Calculated properties

formula  space group  system  observed  functional  remark  result
TiMo2SiN2  P4mm  -  -  DFT (PBEsol)  -  DOS near E_F (about ±0.2 eV) 0.901 states/eV per atom
MoCo4Pt  F-43m  +3% biaxial strain in the (001) plane  -  MACE-MPA-0 (machine-learned potential)  -  cell volume per atom 12.5 Å^3/atom
Cu2Co2TeO6  C2/m  -  -  SOGGA  -  DOS near E_F (about ±0.4 eV) 0.575 states/eV per atom; spin polarization around the Fermi energy -50.00 %; highest spin magnetic moment among all atomic sites 2.444 μB
Nb6AlGaC2  Amm2  biaxially strained by +1% in the (010) plane  -  PET-OMat-S (machine-learned potential)  -  cell volume per atom 15.3 Å^3/atom
SrCuO2  Cmcm  +2% uniaxial strain along [010]  -  DFT-LDA  -  net magnetic moment μ 0.00 μB per atom
BaSr2Ti3O9  P-3m1  uniaxial strain ε = +0.8% along [11-20]  -  r2SCAN meta-GGA  -  m_e* 0.62 m_e
Ti5Ta  P-62m  uniaxial strain ε = -2.4% along [0001]  -  r2SCAN meta-GGA  -  mean strain normal to the load axis 0.702 %
K2TaBr6  Fm-3m  uniaxial strain ε = +2.4% along [110]  -  MS0  -  DOS near E_F (about ±0.2 eV) 1.007 states/eV per atom
InGaO3 II  -  -  volume = 11.42 Å³/atom (diffraction)  HSE06 hybrid DFT  -  cell volume per atom 11.5 Å^3/atom
C10H6N4O4  Fmmm  at a pressure of 1 GPa  -  HSE06+D3(BJ)  without LO-TO splitting  maximum zone-center phonon frequency (no LO-TO splitting) 3247 cm-1
Ga4BPAs4  Imm2  +2% biaxial strain in the (100) plane  -  HSE06 hybrid DFT  -  longest center-to-vertex distance in the Ga coordination polyhedron 2.451 Å; strain along the (100) plane normal -0.936 %
LaRuSi2  Cmcm  -  -  r2SCAN meta-GGA  -  formation energy from the elements -0.76 eV atom⁻¹
Al2STe2  Imm2  -  -  BLYP  -  incompressibility 19 GPa
MnPd  P4/mmm  biaxially strained by +2% in the (001) plane  -  HSE06 hybrid DFT  not the ground state  computed electronic band gap 0.00 eV
TaSiGe  P3_112  -  -  r2SCAN meta-GGA  -  lattice parameter a 4.874 Å; c lattice constant 6.650 Å; D_calc 10.25 g/cm3; mean nearest-neighbor separation 2.612 Å
TaAu3  Fm-3m  -  -  r2SCAN+SOC  -  DOS near E_F (about ±0.2 eV) 0.381 states/eV per atom; mean Fermi velocity ⟨v_F⟩ 6.099 10⁵ m/s
TiNi4Sn3  I4/mmm  -  -  AM05  -  DOS near E_F (about ±0.2 eV) 0.440 states/eV per atom
γ-GaSe  R3m  +1% uniaxial strain along [11-20]  unstrained GaSe (R3m): band gap = 2.0 eV  r2SCANh  -  computed E_g (direct) 1.875 eV
NbCo4Pt  F-43m  biaxially strained by +3% in the (001) plane  -  GAM  -  computed electronic band gap 0.00 eV
Gd2Cu2AlGa5  Amm2  -  -  HISS  doubtful  spin polarization around the Fermi energy -4.29 %
LaYCo2CSi2  Cm  -  -  HSE12  -  computed electronic band gap 0.00 eV
YNi4Si6  I-42m  in the unit cell of YRu4Si6  -  DFT (PBEsol)  -  computed electronic band gap 0.00 eV
potassium cyanide (KCN)  Cc  at a pressure of 1.5 GPa  -  PET-MAD-S 1.6+D3(BJ) (machine-learned potential)  -  cell volume per atom 20.3 Å^3/atom
Ta5Nb4  I4/mmm  +1.5% uniaxial strain along [001]  -  PET-MAD-S 1.6 (machine-learned potential)  -  cell volume per atom 18.3 Å^3/atom
Mg3TaO4  Cmmm  -  -  WC  -  DOS near E_F (about ±0.4 eV) 0.308 states/eV per atom
PdNbSe  P2_13  -  -  rSCAN  -  DOS near E_F (about ±0.4 eV) 0.986 states/eV per atom
YScZr6Cu4  I4mm  -  -  MACE-MPA-0 (machine-learned potential)  -  cell volume per atom 20.2 Å^3/atom
HfVF6  Fm-3m  -  -  WC  -  Poisson's ratio ν_H in the Hill approximation 0.344
ZrFeSi  P4/nmm  -  -  MACE-MPA-0 (machine-learned potential)  doubtful: it relaxed to a cell whose proportions differ from the given one's by over 8%  c44 86.11 GPa; Poisson's ratio ν_H in the Hill approximation 0.277; longitudinal sound speed in the polycrystalline material 6.751 km s⁻¹; transverse sound velocity v_t of the polycrystalline aggregate 3.748 km s⁻¹; θ_D^el 502.8 K
Al4C2SSe  I-4  -  -  PET-OMat-S+D3(BJ) (machine-learned potential)  -  G_VRH 66.55 GPa; modulus of elasticity (Hill average) 166.7 GPa; c11 174.2 GPa; c12 76.10 GPa; c13 86.95 GPa; c33 161.3 GPa
ZrCuSi  P6_3/mmc  -  -  HSE12s  -  cell volume per atom 15.7 Å^3/atom
TiSn2Se6  R-3  -  -  HSE06+D3(BJ)  doubtful  computed E_g (direct) 0.698 eV